vacancy-ordered double perovskite Rb2TiBr6: calculated and measured properties

Lattice constant a
- calculated, HSE06: 10.68 Å
- calculated, r2SCAN: 10.56 Å
- expt.: 10.39 Å (K2PtCl6 type, X-ray powder diffraction)
- expt.: 10.46 Å (K2PtCl6 type, X-ray powder diffraction)

Formation energy
- calculated, PET-OMat-S+D3(BJ) (machine-learned potential): -1.767 eV/atom
- calculated, PET-OMAD-S (machine-learned potential): -1.621 eV/atom
- calculated, MS1: -1.661 eV/atom
- calculated, r²SCAN+rVV10: -1.71 eV/atom
- calculated, vdW-DF: -1.889 eV/atom
- calculated, r²SCAN+D3(BJ): -1.903 eV/atom
- calculated, LDA: -1.813 eV/atom
- calculated, PBEsol: -1.654 eV/atom
- calculated, HSE06: -1.691 eV/atom
- calculated, PBE: -1.498 eV/atom
- calculated, r2SCAN: -1.835 eV/atom
- expt.: -1517 kJ/mol, or -1.747 eV/atom (formation enthalpy)
- expt.: -1505 kJ/mol, or -1.733 eV/atom (formation enthalpy, powder, 298.15 K, National Bureau of Standards evaluation of solution calorimetry)